compound  symmetry  system  method  remark  result  experiment
Ta$_2$W$_2$Ir  I4/mmm, No. 139  -  vdW-DF3-opt2  -  density of states within about 0.2 eV of the Fermi level 0.737 states/eV per atom  -
AgNa2AsS4  Pmn21  -  rev-vdW-DF2  -  computed band gap 1.5 eV  -
LiNbO3-type MgTiO3  R3c  +1.5% uniaxial strain along [1-100]  SevenNet-0 (machine-learned potential)  -  energy relative to the unstrained cell 1.344 meV/atom; uniaxial stress, positive in tension 2.704 GPa  -
Nb$_4$Mo$_2$Si$_3$Ge  Amm2, No. 38  -  HISS  -  density of states within about 0.4 eV of the Fermi level 0.444 states/eV per atom  -
BaSbO3  C2/m  -  r2SCAN meta-GGA  -  formation energy -2.3 eV/atom  -
LiCd2InSe4  I-42m  -  PET-OMat-S (machine-learned potential)  -  volume 28 Å³/atom  -
Cs3AsS4  I-43m  -  PET-MAD-S 1.6 (machine-learned potential)  -  lowest optical phonon at the zone centre (negative if imaginary) 32.26 cm⁻¹  -
ordered HgSe$_{0.75}$S$_{0.25}$  Cc, No. 9  -  MVS  -  onset of strong absorption (10 per μm) 2.871 eV; refractive index at 589 nm 2.975; extinction coefficient at 589 nm 0.060; refractive index at 193 nm 1.629; extinction coefficient at 193 nm 1.918  -
MnRhAgSn  F$\bar{4}$3m, No. 216  -  MACE-MPA-0 (machine-learned potential)  -  lowest optical phonon at the zone centre (negative if imaginary) 97.26 cm⁻¹  -
ordered In$_{0.75}$Ga$_{0.25}$P  Amm2, No. 38  (001)-plane biaxial strain: +1.5%  PET-OMat-S (machine-learned potential)  -  volume 25 Å³/atom  -
nickel (Ni)  I4/mmm, No. 139  -  optB88-vdW  -  volume 11 Å³/atom  Ni (Fm-3m): volume = 10.94 Å³/atom (diffraction)
B5PAs3Sb  R3m  -1% biaxial strain in the (0001) plane  DFT (PBEsol)  doubtful: the gap is so narrow that the bands may be inverted  hole mass (harmonic mean over directions) 0.298 m_e  -